formula & symmetry & lab value & method & remark & result \\
\hline
a-Si₀.₇Zr₀.₃O₂/4H-SiC stack & - & - & r2SCAN with hybrid band edges & a learned potential made the glass & hole tunneling barrier 3.10 eV \\
Zr₂Ni(211)/KHoS₂(0001) & - & - & r2SCAN+rVV10 & this method failed a lab check: work of separation & separation work 0.294 J m⁻² \\
Zr₃Te(110)/PrScO₃(100) & - & - & r2SCAN+rVV10 & - & minimum interfacial distance 2.06 Å; interface dipole (ID) 0.867 eV \\
P63mc CdSe(10-10) on F-43m SiC(110) & - & - & r2SCAN+rVV10 & - & separation work 1.02 J m⁻²; minimum interfacial distance 2.28 Å; interface dipole (ID) 0.317 eV \\
monoclinic Sc₂O₃ & - & Sc2O3 (Ia-3): volume = 11.96 Å³/atom (diffraction) & r2SCAN & - & volume per atom 11.1 Å3/atom \\
P63/mmc C(0001) on R3m MoS2(0001) & - & - & r2SCAN+rVV10 & - & minimum interfacial distance 3.38 Å; interface dipole (ID) -0.537 eV \\
Al₀.₈₁₂₅Ga₀.₁₈₇₅As₀.₇₅Sb₀.₂₅–GaAs heterointerface, pseudomorphic on GaAs(001) & - & - & HSE06 + SOC & - & CBO (GaAs relative to Al₀.₈₁₂₅Ga₀.₁₈₇₅As₀.₇₅Sb₀.₂₅) -0.118 eV; VBO (Al₀.₈₁₂₅Ga₀.₁₈₇₅As₀.₇₅Sb₀.₂₅ relative to GaAs) 0.00331 eV; calculated E_g(Al₀.₈₁₂₅Ga₀.₁₈₇₅As₀.₇₅Sb₀.₂₅) 1.42 eV; calculated E_g(GaAs) 1.30 eV \\
Hf₄AgZn & P4/mmm, No. 123 & - & r2SCAN & - & modulus of rigidity 64 GPa; modulus of elasticity in tension 164 GPa \\
In₂AsP(001)–TaSi₂ interface & - & - & r2SCAN & - & interfacial energy per unit area (γ_int) 1.44 J m⁻² \\
rutile-structured SnO₂(110)/Au(111) interface & - & - & r2SCAN+rVV10 & this method failed a lab check: a work of adhesion's change between two substrates & ideal work of separation (W_sep) 1.07 J m⁻²; effective work of adhesion min(W_sep, 2γ_metal) 1.07 J m⁻²; contact angle θ 97.3 deg \\
ScNbO₄(110)/Mg₃P₂O₈(011) & - & - & r2SCAN+rVV10 with HSE06 band edges & - & VBO (ScNbO₄ relative to Mg₃P₂O₈) -0.433 eV; CBO (ScNbO₄ relative to Mg₃P₂O₈) -2.54 eV \\
Ge₂Sb₂Te₅(0001)/PbF₂(111) & - & - & r2SCAN+rVV10 with HSE06 band edges & - & VBO (Ge₂Sb₂Te₅ relative to PbF₂) 2.97 eV; CBO (Ge₂Sb₂Te₅ relative to PbF₂) -2.13 eV \\
InP₀.₃₁₂₅As₀.₆₈₇₅–GaSb₀.₇₅As₀.₂₅ heterointerface, pseudomorphic on AlP₀.₀₆₂₅Sb₀.₉₃₇₅(110) & - & - & HSE06 + SOC & - & CBO (GaSb0.75As0.25 relative to InP0.3125As0.6875) 0.428 eV; VBO (InP0.3125As0.6875 relative to GaSb0.75As0.25) -0.613 eV; calculated E_g(InP0.3125As0.6875) 0.392 eV; calculated E_g(GaSb0.75As0.25) 0.208 eV \\
Ca₃V/a-HfO₂ interface & - & - & r2SCAN & a learned potential made the glass; this method failed a lab check: effective work function on HfO₂ & EWF 3.23 eV \\
I-42m Zr3GeO8(001) on R-3c TeO3(01-12) & - & - & r2SCAN+rVV10 & - & separation work 2.47 J m⁻²; minimum interfacial distance 1.92 Å; interface dipole (ID) -1.56 eV \\
GeS/MgPSe₃ bilayer & - & - & HSE06 with r2SCAN's spin-orbit shift & - & calculated E_g(MgPSe₃) 3.04 eV; calculated E_g(GeS) 2.38 eV \\